| Crystal | Space group | Theory | Bulk modulus [GPa] | experiment |
|---|---|---|---|---|
| MoFeRh2 | I4/mmm | DFT-r2SCAN | 249 | - |
| CaLaPd2 | No. 38 | DFT-r2SCAN | 61 | - |
| Ta5NbIr2 | P-4m2 | DFT-r2SCAN | 256 | - |
| PbV2O6 (lead metavanadate) | No. 62 | DFT-r2SCAN | 82 | bulk modulus 86.1 GPa (synchrotron powder X-ray diffraction under pressure in neon) |
| Zr3TiN4 | Pm-3m | DFT-r2SCAN | 262 | - |
| Fe3O2(PO4)2 | P21/c | r²SCAN+U | 111 | - |
| BSe (boron monoselenide) | No. 160 | r²SCAN+rVV10 | 52 | - |
| MoPd | No. 51 | DFT-r2SCAN | 247 | - |
| Pd5Ag2Sn | No. 139 | DFT-r2SCAN | 150 | - |
| AgCrSe2 (silver chromium diselenide) | No. 160 | DFT-r2SCAN | 71 | bulk modulus 57.8 GPa (roughly, at room temperature, from ultrasonic speeds of sound) |
| Mg3CoRh2Sn3 | No. 189 | DFT-r2SCAN | 103 | - |
| Y4RhCu3 | No. 25 | DFT-r2SCAN | 77 | - |
| C16H12N2O | No. 1 | r²SCAN+rVV10 | 10 | - |
| Ni2InGa2 | No. 164 | DFT-r2SCAN | 126 | - |
| Zr3ZnAl3Ge2 | No. 189 | DFT-r2SCAN | 123 | - |
| Ni9ZnSb2 | No. 123 | DFT-r2SCAN | 188 | - |